Simulation summary

- CsYTeSe [R3m]: DFT (PBEsol) volume 34 Å³/atom
- Heusler Ru₂MnGa: rMS-RPBEl (remark: not the ground state) volume 13 Å³/atom
- Mg₂BiS [R3̄m]: hybrid DFT (HSE06) volume 22 Å³/atom
- NaLaTe₂ [R3̄m]: DFT (PBEsol) volume 34 Å³/atom
- In₅AlP₄As₂ [P3m1], (0001) biaxial strain, ε = +1.6%: hybrid DFT (HSE06) volume 26 Å³/atom
- ScCuSi [P-62m]: DFT (r2SCAN) volume 15 Å³/atom
- YTiNbIr₂ [I4̄m2]: DFT (PBEsol) volume 19 Å³/atom
- ZrMo2CN2 [I4mm]: DFT (r2SCAN) volume 11 Å³/atom
- BiAsO4 [Pbcn]: DFT (r2SCAN) volume 13 Å³/atom; vs observed: BiAsO4 (P21/c): volume 13.35 Å³/atom (diffraction)
- Mg2GaBiO6 [R3], -1.5% biaxial strain in the (10-10) plane: DFT (r2SCAN) volume 11 Å³/atom
- Al4P3Sb [Pmm2]: DFT-LDA volume 22 Å³/atom
- GaB2N2P [I-4m2], -1.5% biaxial strain in the (110) plane: SevenNet-0 (machine-learned potential) (remark: doubtful: it relaxed to a cell whose proportions differ from the given one's by over 8%) volume 9 Å³/atom